Within DFT-LDA, ordered Ge0.25Si0.75 [R3m, #160] (under biaxial strain of -0.75% in the (0001) plane) is found to have a calculated electronic band gap of 0.41 eV.
KAs4O6I [P6/mmm, #191] was studied in GW (G0W0@PBE), where its calculated Eg (direct) equals 4.610 eV.
NaCl-type copper(I) chloride was studied in revPBE, where its c11 equals 43.30 GPa, its c12 equals 50.48 GPa and its c44 equals 10.05 GPa.
Within TPSS, CsBa2PCl2 [P-6m2, #187] is found to have a calculated Eg (direct) of 1.504 eV.
Within DFT (PBEsol), ordered In0.75Ga0.25P [P-43m, #215] is found to have a conduction-band effective mass of 0.06 m_e.
Within PBEsol+D3, ordered Mg0.25Zn0.75S0.5Se0.5 [P3m1, #156] is found to have a lowest zone-center optical phonon frequency (negative if imaginary) of 36.78 cm-1.
Within optB88-vdW, LiCuCl2 [P4/mmm, #123] (remark: without LO-TO splitting) is found to have a highest-frequency Γ mode without LO–TO splitting of 222 cm-1.
ordered Ge0.5Si0.5O2 [Cmmm, #65] (-2% [100] uniaxial strain) was studied in DFT (r2SCAN), where its calculated Eg (direct) equals 3.511 eV.
Y2InGa5 [I4/mmm] was studied in MACE-MPA-0 (machine-learned potential), where its atomic volume equals 20.6 Å³ per atom.
Within GFN1-xTB (tight binding), silver (Ag) [Fm-3m, #225] is found to have a G_VRH of 23.81 GPa, a Young's modulus (Voigt–Reuss–Hill average) of 66.72 GPa, a c11 of 132.3 GPa, a c12 of 102.3 GPa and a c44 of 32.46 GPa. When it is measured, the shear modulus is 28 GPa (approximate), the Young's modulus is 75.8 GPa (298 K), the C11 is 124 GPa (single crystal, 300 K), the C12 is 93.7 GPa (single crystal, 298 K) and the C44 is 45.4 GPa (fcc, single crystal, 298 K, adiabatic).
Ca4CI4 [I4/mmm, #139] was studied in PET-MAD-S 1.6+D3(BJ) (machine-learned potential), where its ΔEf equals -1.30 eV per atom.
ordered Ba0.5Ca0.5SnO3 [Amm2, #38] was studied in TPSS, where its ΔEf equals -2.24 eV per atom.
Within GFN1-xTB (tight binding), Sn2SiGe3 [Imm2, #44] (under biaxial strain of +0.5% in the (001) plane) is found to have an energy relative to the unstrained structure of 0.408 meV atom⁻¹ and an average in-plane normal stress (+ tensile, − compressive) of 0.433 GPa.
A freestanding sheet of ordered W0.5Mo0.5Se2 (ε_biax = -0.8% in plane) was studied in optB86b-vdW, where its E_vac − E_CBM equals 3.86 eV.
Within DFT (r2SCAN), HfRuN2 [P-3m1, #164] (remark: doubtful) is found to have a ΔEf of -0.47 eV per atom.
TaSbCl [P3m1, #156] (at 8 GPa) was studied in PBE+D3(BJ), where its volumetric change equals -10.20 %.